Experimentally, SrHCl (P4/nmm) has a volume of 19.50 Å³/atom (diffraction). Calculations on strontium hydride chloride (SrHCl) (P4/nmm, #129) with PET-OMAD-S (machine-learned potential) yield a volume per atom of 19 Å³ per atom.
When unstrained InP (F-43m) is measured, the volume is 25.41 Å³/atom (diffraction). Calculations on zinc-blende InP (F-43m) (+1.2% uniaxial strain along [111]) with PBEsol yield a volume per atom of 26 Å³ per atom.
Measurements on Li3P (P63/mmc) find a volume of 14.63 Å³/atom (167 K, diffraction). Calculations on hexagonal lithium phosphide (P6₃/mmc, #194) with PBEsol (remark: doubtful) yield a volume per atom of 15 Å³ per atom.
Calculations on TiTaSi2 (R-3m) with PBEsol yield a volume per atom of 16 Å³ per atom.
With MACE-MPA-0 (machine-learned potential), we obtain for Ni₃Sc₂S₂ (nickel scandium sulfide) (R3̄m, #166) a volume per atom of 15 Å³ per atom.
Calculations on FeSi-type PtAl (under 2.5 GPa pressure) with PBEsol yield a volume per atom of 14 Å³ per atom.
With r2SCAN, we obtain for L12 scandium trialuminide a volume per atom of 17 Å³ per atom.
In experiments on RbCl (Fm-3m) at ambient pressure, the volume is 35.63 Å³/atom (diffraction). With PET-OMAD-S (machine-learned potential), we obtain for rock-salt rubidium chloride (under 0.5 GPa pressure) a volume per atom of 34 Å³ per atom.
With PBE, we obtain for HfSiC₂ (R3m, #160) a volume per atom of 13 Å³ per atom.
Experiment gives LuN (Fm-3m) a volume of 13.53 Å³/atom (diffraction). Calculations on NaCl-type lutetium nitride with PBEsol yield a volume per atom of 13 Å³ per atom.
Calculations on GaBAs2 (R3m) (-0.75% biaxial strain in the (0001) plane) with LAK yield a volume per atom of 19 Å³ per atom.
Calculations on ordered ZnTe₀.₇₅Se₀.₂₅ (P4̄3m, #215) with PET-OMAD-S (machine-learned potential) yield a volume per atom of 27 Å³ per atom.
Experimentally, TiH2 (I4/mmm) has a volume of 7.25 Å³/atom (diffraction). Calculations on ε-titanium hydride (I4/mmm, #139) with PET-OMAD-S (machine-learned potential) yield a volume per atom of 7 Å³ per atom.
As measured, CoGa (Pm-3m) has a volume of 11.98 Å³/atom (diffraction). With MACE-MPA-0 (machine-learned potential), we obtain for B2 CoGa a volume per atom of 12 Å³ per atom.
With r2SCAN+SOC, we obtain for TaTiC2 (P-6m2) a volume per atom of 13 Å³ per atom.
Calculations on half-Heusler LiCdP (F-43m) with optB88-vdW yield a volume per atom of 20 Å³ per atom.